DFT results

Formula & Symmetry & Case & Functional & Theoretical direct band gap [eV] & observed \\
\hline
hexagonal La$_2$O$_3$ & - & at a pressure of 6 GPa & HSE06@PBE & 5.753 & La2O3 (C-form, Ia-3): optical gap = 5.6 eV (film, onset of strong absorption, UV absorption edge) \\
tetragonal PbTiO3 & P4mm & - & GGA-PBEsol & 2.360 & - \\
c-BN & - & under biaxial strain of -4.5% in the (001) plane, other dimensions fixed & GW (G0W0 from PBE) & 11.31 & BN (hexagonal layered, P63/mmc): smallest direct gap = 6.36 eV (film, 300 K, photocurrent excitation spectroscopy) \\
rock-salt NaCl & Fm-3m & +1.6% uniaxial strain along [110], other dimensions held & GW (G0W0 from PBE) & 7.974 & unstrained NaCl (Fm-3m): band gap = 9.0 eV (approximate, optical absorption) \\
AgBaTeF & P4/nmm, tetragonal & - & GGA-PBEsol & 1.569 & - \\
ceria (CeO$_2$) & Fm$\bar{3}$m, cubic & -1.5% (001) biaxial strain & r²SCAN & 2.316 & unstrained CeO2 (fluorite, Fm-3m): smallest direct gap = 3.37 eV (powder, diffuse reflectance) \\
GaAl$_2$N$_3$ & P$\bar{3}$m1, trigonal & - & BLYP & 3.492 & GaAl2N3 (alloy, P63mc): band gap = 4.87 eV (film, optical transmittance and reflectance) \\
zinc-blende ZnS & F$\bar{4}$3m, cubic & +0.75% strain applied along the [111] axis & GGA-PBEsol & 2.057 & unstrained ZnS (sphalerite, F-43m): band gap = 3.67 eV \\